Computed values

NbS2 in No. 205; HSE06+D3(BJ); density of states N(E) averaged over approximately E_F ± 0.4 eV: 0.589 states/eV per atom; modulus of rigidity (Hill average): 38.69 GPa; aggregate Young's modulus Y (VRH): 106.4 GPa; relative energy vs. the R3m polymorph: 446.9 meV atom⁻¹; Voigt-Reuss-Hill Poisson ratio ν_VRH: 0.376; longitudinal wave velocity of the polycrystalline aggregate: 6.312 km/s
Mn2V3Pt2Ni3 in P4/mmm; DFT (PBEsol); frequency of the lowest Γ-point optical mode (negative values denote imaginary frequencies): 53.11 cm-1
SrPtGa in P213; PET-OMat-S (machine-learned potential); B_0: 56 GPa
ordered In0.5Al0.5P0.25As0.75 in No. 35; DFT (r2SCAN); V/N: 24.8 Å³ per atom
NbB2 in No. 194; SCAN; density of states N(E) averaged over approximately E_F ± 0.4 eV: 0.110 states/eV per atom
Cu6Pd2BiSb in No. 187, keeping the Cu6In2BiSb lattice; DFT (r2SCAN) (remark: doubtful: the k-mesh, or the interpolation on it, may be too coarse); density of states N(E) averaged over approximately E_F ± 0.2 eV: 0.335 states/eV per atom
Co2Pt4Ni3 in No. 12; BEEF-vdW; density of states N(E) averaged over approximately E_F ± 0.2 eV: 1.084 states/eV per atom; spin polarisation near the Fermi level: -59.40 %; largest atomic spin magnetic moment: 1.908 μB
Cd6S2Se3Te in Pm, -0.8% uniaxial strain along [001]; PET-MAD-S 1.6 (machine-learned potential); V/N: 28.5 Å³ per atom
TaSn3S8 in P-3m1; HSE06+D3(BJ) (remark: doubtful: it includes the strain energy of another functional's geometry); ΔE_f: -0.71 eV per atom
chalcopyrite ZnSnP2, -2% (001) biaxial strain; PET-MAD-S 1.6 (machine-learned potential); V/N: 22.2 Å³ per atom
Ba3Cd4Ge2 in No. 12; DFT (r2SCAN); mean distance between the cadmium site and the 3 closest atoms: 2.833 angstrom
In2ZrI6 in No. 148; rev-vdW-DF2; ΔE_f: -1.05 eV per atom
Ti3CrC4 in No. 65; DFT (r2SCAN); magnetic moment: 0.22 μB/atom
ordered Al0.6Ga0.4N in No. 119; hybrid DFT (HSE06); calculated VBM–CBM gap: 4.26 eV [experimental value: Al0.6Ga0.4N (alloy, P63mc): band gap 5.0 eV (film, 10 K, band-edge photoluminescence peak)]
VAl4 in No. 87; PET-OMat-S (machine-learned potential); B_0: 97 GPa
Ti3MoAl2 in No. 65, -1.5% (100) biaxial strain; EAM (force field); V/N: 17.2 Å³ per atom